DFT results

Mo1 Si4 W1 in P4/mmm, tetragonal, (101) surface plane, 8.9 Å slab by GGA-PBEsol → density of states within about 0.2 eV of the Fermi energy 0.469 states/eV per atom
Nb1 O4 Ti1 in Imm2, orthorhombic, (100) surface plane, 5.9 Å slab by DFT-LDA (remark: doubtful: it includes the strain energy of another functional's geometry) → E_surf 0.58 J m-2
4H-SiC in P63mc, (10-10) surface, 10.7 Å film, hydrogen-capped by HSE06@PBE → calculated min. direct gap 3.567 eV; vs experiment: bulk SiC (3C, F-43m): smallest direct gap 6.0 eV (298 K)
Nb1 O6 Sr2 Ti1 in I4/m, tetragonal, (100) surface plane, 5.6 Å slab by GGA-PBE → E_surf 1.01 J m-2
Br1 Cl1 Cs2 in R-3m, rhombohedral, substitutional sulfur impurity at the bromine site, substituted fraction x = 1/7 by r²SCAN (remark: doubtful: it includes the strain energy of another functional's geometry) → substitution energy 3.33 eV
ilmenite-type LiNbO3 by GGA-PBE → calculated band gap 3.98 eV; vs experiment: LiNbO3 (R3c): optical gap 3.95 eV (taking the gap as indirect, at an unstated temperature, by optical absorption, on a near-stoichiometric single crystal)
β-BaZn2P2 by PET-MAD-S 1.6 (machine-learned potential) → V/N 21.2 Å^3/atom; vs experiment: volume 21.37 Å³/atom (diffraction)
Al3 Cu1 in C2/m, monoclinic, substitutional germanium impurity at the aluminum site (next to 9 Al and 3 Cu), substituted fraction x = 1/27 by GGA-PBEsol → lattice constant a 4.879 Å, lattice parameter b 2.813 Å, unit-cell edge length c 8.803 Å, ⟨dNN⟩ (dopant site, 12-fold coordination) 2.779 Å, relative variation of the volume per atom 0.218 %
Pd2 Si1 in P31m, trigonal, neutral antisite palladium on the silicon sublattice (site 2 of 2), 27-atom supercell, Pd-rich conditions by DFT-LDA → formation energy E_f 1.92 eV
hcp Hf in P63/mmc, (10-10) surface, 10.9 Å film by GGA-PBEsol → density of states within about 0.2 eV of the Fermi energy 1.282 states/eV per atom
In2 S1 Se1 in P3m1, trigonal, isolated sheet, 4-layer stack by PBE+D3(BJ) → cleavage energy 0.31 J m-2
Sn2GeSi in C2/m, (001) surface, 7.5 Å film, hydrogen-capped by GGA-PBE → electron affinity (EA) 4.11 eV
C5 Si4 Sn1 in P3m1, trigonal, substitutional boron impurity at the silicon site (site 3 of 4), substituted fraction x = 1/12 by MACE-MPA-0 (machine-learned potential) → substitution energy 1.82 eV
Al2 B1 Ga3 P6 in Cm, monoclinic by GGA-PBE → electron effective mass m* 0.34 m₀
Ge1 Ni1 Pd1 Si1 in Pmn2_1, orthorhombic by GGA-PBE → density of states within about 0.2 eV of the Fermi energy 0.257 states/eV per atom
Al5 In3 O12 in P1, triclinic by rSCAN (remark: doubtful: it includes the strain energy of another functional's geometry) → ΔHf -2.73 eV per atom